- MnSc₂CrO₇ in C2/m: DFT-r2SCAN volume 10 Å³/atom
- RbPbBr3 in Pna21: r2SCAN+rVV10 volume 37 Å³/atom
- RbNa₅O₃ in P4/nmm: DFT-r2SCAN volume 15 Å³/atom
- CuSe2Cl6 in P-1: r2SCAN+rVV10 volume 26 Å³/atom
- LiHgBO₃ in P-1: DFT-PBEsol volume 12 Å³/atom
- BOF in Amm2: DFT-r2SCAN volume 11 Å³/atom
- LuMn₂O₅ in Pbam: r2SCAN+U volume 11 Å³/atom [lab value: volume = 10.65 Å³/atom (diffraction)]
- ZrAuAl in P6₃/mmc: DFT-r2SCAN volume 18 Å³/atom